r²SCAN run on K2BaSnTe4(211) (I-42m) finished: surface energy σ = 0.32 J/m^2
r²SCAN run on NpIrSn (Amm2) finished: maximum local magnetic moment = 3.61 Bohr magnetons, saturation magnetization = 0.00 T, absolute value of the spin polarization at EF = 0.00 %, FM stabilisation energy against the most favourable competing order = -13 meV per magnetic atom
HSE run on RbSrTaS4 (Pnma) finished: calculated lowest direct bandgap = 3.22 eV
r²SCAN+rVV10 run on Dy2ZrS5 (Pnma) finished: K0 = 95 GPa
r²SCAN run on BiCuOSe(100) (P4/nmm) finished: surface energy σ = 0.49 J/m^2
HSE run on Sm3WO6(BO3) (P63) (remark: 4f levels left out) finished: calculated energy gap = 4.89 eV
r²SCAN with the coupling to phonons run on Nb3Mo3Al2 (R32) finished: r2SCAN electronic specific heat coefficient γ, including any spin-orbit correction = 34.63 mJ/(mol K²)
r²SCAN run on PdP3 (Im-3) finished: ΔEf = -0.29 eV atom⁻¹
Boltzmann equation in the hybrid HSE06 run on Cd2P3Cl (C2/c) finished: relative weight of the Wigner coherence term in κ_lat at 300 K (BTE with the HSE06 hybrid functional) = 4.29 %, HSE06 Boltzmann-transport lattice thermal conductivity anisotropy (highest/lowest direction) at 300 K = 1.70, lowest principal lattice thermal conductivity (LTC) at 300 K from an HSE06 phonon BTE calculation = 1.82 W m⁻¹ K⁻¹, mean frequency-normalised phonon linewidth at 300 K from HSE06 Boltzmann transport = 2.71 %, directionally averaged HSE06 κL at 300 K = 2.39 W m⁻¹ K⁻¹
r²SCAN run on CaMgAl3 (I-4m2) finished: average volume per atom = 22.2 Å3/atom
r²SCAN run on BaY2MgO5(011) (Immm) finished: surface energy σ = 1.20 J/m^2
r²SCAN run on Co2Be3 (Cmcm) finished: maximum local magnetic moment = 1.44 Bohr magnetons, saturation magnetization = 0.00 T, absolute value of the spin polarization at EF = 0.00 %
r²SCAN+U run on MgMo2O7 (Pa-3) finished: calculated lowest direct bandgap = 4.09 eV
GGA-PBEsol run on MnP-type NiGe finished: total magnetic moment per atom = 0.00 μB per atom
r²SCAN run on H-LaBO3 (P21/m) finished: ε∞ (r2SCAN) = 3.49
r²SCAN run on Hf2VFeAl2 (Amm2) finished: total magnetic moment per atom = 0.27 μB per atom
AMSET without the carriers' screening of phonons (r²SCAN's bands fitted to HSE06's, with spin-orbit coupling) run on CoScTe (F-43m) finished: hole mobility at 600 K (AMSET) = 61 cm² V⁻¹ s⁻¹, p-type PF_max (AMSET, 600 K) = 36.4 μW/(cm K²), AMSET-predicted Seebeck coefficient α at nh = 10¹⁹ cm⁻³ and T = 600 K = 386 μV K⁻¹, figure of merit zT at 600 K and optimal hole doping, using an assumed value of κl = 1.01, hole mobility μh at 600 K along the second-highest-mobility axis (AMSET) = 61 cm² V⁻¹ s⁻¹, Fröhlich scattering rate for holes in the pristine material at 600 K = 53.5 per ps
r²SCAN run on Y4GeTe3 (Cmmm) finished: root mean square Fermi velocity = 5.68 10⁵ m/s, plasma frequency ωp along a = 3.29 eV, intraband plasma frequency for b-axis polarisation = 3.34 eV, intraband plasma frequency for c-axis polarisation = 3.49 eV
r²SCAN, for one domain at 0 K run on wurtzite MgS finished: absolute c-axis piezoelectric strain coefficient d33 = 12.7 pC/N
HSE run on ecandrewsite (ZnTiO3) finished: 300 K lattice thermal conductivity (LTC) along a from the Peierls–Boltzmann equation using HSE06 = 5.99 W m⁻¹ K⁻¹, phononic thermal conductivity κph parallel to the crystallographic b axis at 300 K from the BTE at the HSE06 level = 5.99 W m⁻¹ K⁻¹, HSE06 κph(300 K) along the crystallographic c axis from the Peierls–Boltzmann equation = 4.62 W m⁻¹ K⁻¹, mean free path above which phonons carry half of the heat at 300 K (Boltzmann transport, HSE06) = 29.0 nm, κL,avg (300 K, isotopically pure, BTE, HSE06) = 5.58 W m⁻¹ K⁻¹, HSE06-BTE ratio of four-phonon to total scattering for heat-conducting modes at T = 300 K = 14.4 %
r²SCAN+rVV10 run on Ga6SnTe10 (C2) finished: total magnetic moment per atom = 0.00 μB per atom
PBE0 run on Föppl-structure Li2O2 (remark: without LO-TO splitting) finished: highest optical phonon frequency at Γ = 909 cm^-1; vs observed: highest zone-centre phonon = 788 cm⁻¹ (powder, Raman)
HSE run on MgMnSe2 (P-4m2) finished: calculated lowest direct bandgap = 3.46 eV
HSE run on AgCuInGaTe4 (I-4) finished: calculated energy gap = 1.09 eV
G0W0 from r²SCAN run on ScInO3 (R-3) finished: hole Fermi-surface complexity factor from one-shot GW = 9.2, mh* (G0W0, lightest direction) = 2.30 mₑ, hole mass mh at the G_0W_0 level (max. over directions) = 2.37 mₑ, assured Fermi surface complexity factor for holes from G0W0 = 7.3, assured G0W0 hole DOS effective mass = 7.30 mₑ
r²SCAN run on Zr3Ru (P4/mmm) finished: average volume per atom = 20.1 Å3/atom
r²SCAN+DMFT at 600 K with no U on the anions, paramagnetic, from the conductivity under 0.5 eV run on AlTiN2 (P4/mmm) finished: ħω_p (DMFT, σ(ω) integrated from 0 to 0.5 eV) = 5.38 eV
r²SCAN run on Sc6TeSe2 (P2_1/c) finished: total magnetic moment per atom = 0.00 μB per atom
r²SCAN run on Mo4N3(110) (Imm2) finished: WF = 4.55 eV
r²SCAN+U run on zircon GdVO4 finished: phonon mean free path at 50% cumulative lattice thermal conductivity at 300 K (BTE, r2SCAN+U) = 38.6 nm, relative weight of four-phonon processes in the scattering of heat-conducting phonons at 300 K (r2SCAN+U Boltzmann transport) = 6.6 %
r²SCAN, of the electrons alone, at long wavelengths run on Sn3O4 (P4_2/mbc) finished: double refraction = 0.033, optical index n = 2.269
r²SCAN+rVV10 run on LaNdSe3 (Pnma) (remark: 4f moments left out) finished: total magnetic moment per atom = 0.00 μB per atom